Computed values

| Crystal | Symmetry | Case | experiment | Method | Remark | Formation energy [eV/atom] |
|---|---|---|---|---|---|---|
| Al2In4PAs5 | P1, #1 | - | - | PET-OMAD-S+D3(BJ) (machine-learned potential) | - | -0.21 |
| LiRuO3 (lithium ruthenium oxide) | C2/m, #12 | - | - | HSE06 | - | -1.12 |
| Sr2PbSnO (strontium lead tin oxide) | P4/mmm, #123 | - | - | LDA | doubtful: it includes the strain energy of another functional's geometry | -1.34 |
| MgCd3Hg3S7 (magnesium cadmium mercury sulfide) | Cm, #8 | - | - | r2SCAN | - | -0.69 |
| GeSiS3 | P21/c, #14 | - | - | r2SCAN | doubtful: it includes the strain energy of another functional's geometry | -0.57 |
| HfPt2S3Se3 | Cm, #8 | freestanding sheet, thickness 1 layer | - | MACE-MPA-0+D3(BJ) (machine-learned potential) | - | -0.60 |
| IrRhZnSi (iridium rhodium zinc silicide) | F-43m, #216 | - | - | optB86b-vdW | doubtful: it includes the strain energy of another functional's geometry | -0.50 |
| Co4As3PS4 | Cm, #8 | - | - | PET-OMat-S (machine-learned potential) | - | -0.46 |
| Y2Ni2Cu3 | C2/m | - | - | r2SCAN | - | -0.24 |
| ordered Ba1.5Sr0.5SnO4 | Amm2, #38 | - | - | r2SCAN | - | -2.65 |
| BaRhO6I | P312, #149 | - | - | PBEsol | - | -1.33 |
| intermetallic YRhBi2 | C2/m, #12 | - | - | r2SCAN | doubtful: it includes the strain energy of another functional's geometry | -0.59 |
| LaScH2I4 | C2/m, #12 | - | - | TPSS | doubtful: it includes the strain energy of another functional's geometry | -1.24 |
| Sc2S2BrI | Pmm2 | - | - | r2SCAN+D3(BJ) | - | -2.16 |
| ordered Sr1.75Ca0.25Ni | P1, #1 | - | - | vdW-DF-cx | doubtful: it includes the strain energy of another functional's geometry | 0.01 |
| CdZn2STeSe | Cm, #8 | - | - | HSE06 | - | -0.74 |
| ordered Si0.5Ge0.5O2 | Cmmm, #65 | - | - | SevenNet-l3i5 (machine-learned potential) | - | -2.10 |
| KTaO3 | Pm-3m | - | formation enthalpy -1408 kJ/mol (perovskite, powder, calorimetry) | PBEsol | - | -2.76 |
| Na2BaSiSe4 | I-42m, #121 | - | - | r2SCAN | - | -1.38 |
| Sr4Cu2Al3 | C2/m | - | - | LDA | - | -0.18 |
| Ti2Te3 (titanium telluride) | C2/m, #12 | - | - | r2SCAN+SOC | doubtful: it includes the strain energy of another functional's geometry | -0.81 |
| ordered Sr0.2Ca0.8S | C2/m, #12 | - | - | WC | doubtful: it includes the strain energy of another functional's geometry | -2.35 |
| Ga3Al3SbP2As3 | Cm, #8 | - | - | PBEsol | - | -0.35 |
| LaRhGa4Ge2 (lanthanum rhodium gallium germanide) | P4/mmm, #123 | - | - | HSE06 | - | -0.60 |
| CuO2Br | R-3m, #166 | - | - | MACE-MPA-0 (machine-learned potential) | - | -0.33 |
| intermetallic Ru4Au5 | I4/mmm, #139 | - | - | TM | doubtful: it includes the strain energy of another functional's geometry | 0.31 |
| cubic K2ReBr6 | - | - | formation enthalpy -1036 kJ/mol (solution thermochemistry) | LDA | not the ground state | -1.24 |
| TiVO4 (titanium vanadium oxide) | P212121, #19 | - | - | r2SCAN | - | -2.96 |
| MgCd2Sn2Se5 (magnesium cadmium tin selenide) | R3m, #160 | - | - | PBEsol | - | -0.61 |
| Lu2O3 (lutetium oxide) | R-3c, #167 | - | Lu2O3 (C-type, Ia-3): formation enthalpy -1878 kJ/mol, or -3.893 eV/atom | HSE06 | - | -3.65 |
| Mg2BiPO6 | Cmcm, #63 | - | - | r2SCAN | - | -2.55 |
| Sc6NiZn5 | Cmmm | - | - | r2SCAN | - | -0.43 |